According to r2SCAN meta-GGA, monoclinic BaBiO3 [C2/m] (+1.5% uniaxial strain along [001]) has a volume of 16.7 Å3/atom. Measurements on unstrained BaBiO3 (C2/m) find a volume of 16.35 Å³/atom (diffraction).